First-principles data

The (11-20) surface of alpha-NaFeO2 [R-3m] (6.1 Å film) was studied in r2SCAN (remark: not the ground state), where its VBM depth below vacuum equals 2.57 eV.
Within PBEsol, a (11-20)-oriented CuPt-ordered In0.5Ga0.5As surface (film thickness 4.2 Å) is found to have a VBM depth below vacuum of 5.21 eV.
Within rev-vdW-DF2, an isolated sheet of GeBiSbSe4 [R3m, No. 160] (1L) (remark: doubtful) is found to have a VBM depth below vacuum of 5.12 eV.
Within AM05, a (010)-oriented ordered Al0.5Ga0.5As surface [Cm, No. 8] (film thickness 7.9 Å) is found to have a VBM depth below vacuum of 5.23 eV.
Within PBEsol, a (110)-oriented zinc-blende gallium phosphide surface (film thickness 13.5 Å) is found to have a VBM depth below vacuum of 5.29 eV. In the lab, it shows an ionisation energy of 5.95 eV ((110) face).
An isolated sheet of ordered In0.5Ga0.5Se0.5Te0.5 [R3m, No. 160] (3-layer stack) was studied in LDA (remark: doubtful), where its VBM depth below vacuum equals 4.48 eV.
Within LDA, the (10-10) surface of AuScO2 [P63/mmc] (13.9 Å film) is found to have a VBM depth below vacuum of 5.46 eV.
a (110)-oriented Ba2S3 surface [I4_1md, No. 109] (film thickness 8.6 Å) was studied in PBE, where its VBM depth below vacuum equals 4.14 eV.
An isolated sheet of silicon disulfide (SiS2) was studied in r2SCAN+D3(BJ), where its VBM depth below vacuum equals 5.79 eV.
The (11-20) facet of zinc germanium nitride (ZnGeN2) [R3m, No. 160] (film thickness 9.7 Å) was studied in PBE, where its VBM depth below vacuum equals 5.35 eV.
Within r2SCAN, a (110)-oriented CdSiBi2 surface [I-42d, No. 122] (film thickness 6.9 Å) is found to have a VBM depth below vacuum of 4.50 eV.
a (11-20)-oriented ordered Sc0.5Al0.5N surface [R-3m, No. 166] (film thickness 6.1 Å) was studied in PBE, where its VBM depth below vacuum equals 4.04 eV.
An isolated sheet of ordered W0.5Mo0.5SSe [Cm, No. 8] (1L) was studied in optB88-vdW, where its VBM depth below vacuum equals 5.68 eV.
Within vdW-DF, an isolated sheet of SnPtS2Se2 [P2/m, No. 10] (1L) is found to have a VBM depth below vacuum of 6.15 eV.
Within PBE, a (001) thin film of Mg2ZnO3 (≈9-Å-thick layer, film plane {110} in the underlying cubic frame) is found to have a VBM depth below vacuum of 4.38 eV.
a (010)-oriented ordered In0.5Ga0.25Al0.25As surface [Cm, No. 8] (film thickness 10.5 Å) was studied in PBE, where its VBM depth below vacuum equals 4.99 eV.
Within PBEsol, a sheet of GaSe is found to have a VBM depth below vacuum of 5.33 eV.
Within HSE06@PBE, the (001) surface of rock-salt NaF [Fm-3m] (11.7 Å film) is found to have a VBM depth below vacuum of 8.63 eV.
a (11-20)-oriented ZrSiC2 surface [R3m, No. 160] (film thickness 6.6 Å) was studied in PBEsol, where its VBM depth below vacuum equals 3.66 eV.
Within PBE, a (10-10)-oriented WZ indium arsenide surface (film thickness 11.2 Å) is found to have a VBM depth below vacuum of 4.80 eV. In the lab, InAs (F-43m) shows an ionisation energy of 5.3 eV (photoemission threshold).
A sheet of WTe2 (under -0.75% of biaxial strain in its plane) was studied in PBE, where its VBM depth below vacuum equals 4.60 eV.
Within PBE0@PBE, the (100) surface of Li3PS4 [I-42m] (8.3 Å film) is found to have a VBM depth below vacuum of 6.86 eV.
A sheet of Al2TeSe [R3m] (1 layer) was studied in HSE06 (remark: doubtful), where its VBM depth below vacuum equals 5.65 eV.
The (11-20) surface of Ga3AsSb2 [P3m1] (8.6 Å film) was studied in revPBE, where its VBM depth below vacuum equals 4.50 eV.
An isolated sheet of rhombohedral indium monoselenide (2-layer stack) was studied in PBE+D3(BJ), where its VBM depth below vacuum equals 5.62 eV.
Within PBE+D3(BJ), an isolated sheet of paraguanajuatite (bismuth(III) selenide) (1L) is found to have a VBM depth below vacuum of 5.94 eV.
a (110)-oriented Sr2HfSiO6 surface [Fm-3m, No. 225] (film thickness 5.5 Å) was studied in r2SCAN, where its VBM depth below vacuum equals 4.86 eV.
a (110)-oriented K2NaCl3 surface [I4/mmm, No. 139] (film thickness 12.4 Å) was studied in HSE06@PBE, where its VBM depth below vacuum equals 7.28 eV.
a (111)-oriented cubic silver(I) oxide surface [Pn-3m, No. 224] (film thickness 8.1 Å) was studied in HSE06, where its VBM depth below vacuum equals 5.75 eV.
a (10-10)-oriented wurtzite beryllium oxide surface [P6_3mc, No. 186] (film thickness 18.7 Å) was studied in HSE06@PBE, where its VBM depth below vacuum equals 8.45 eV.
Within HSE06@PBE, the (111) surface of vacancy-ordered double perovskite K2PtBr6 [Fm-3m] (6.1 Å film) is found to have a VBM depth below vacuum of 7.14 eV.
An isolated sheet of Hf2ZrS2Se4 [Cm, No. 8] (2-layer stack) was studied in LDA, where its VBM depth below vacuum equals 5.93 eV.